According to PBE, W2NiB2 [Immm] has a mean atomic volume of 10.4 Å³/atom.

At the r²SCAN+rVV10 level, Tl2TeBr6 [Fm-3m] shows a mean atomic volume of 32.5 Å³/atom. In experiments on Tl2TeBr6 (P4/mnc), the volume is 33.10 Å³/atom (diffraction).

According to r²SCAN+rVV10, CoO(OH)·H2O [P1] has a mean atomic volume of 6.9 Å³/atom.

According to r2SCAN, Ta4WC3 [P6_3/mmc] has a mean atomic volume of 12.9 Å³/atom.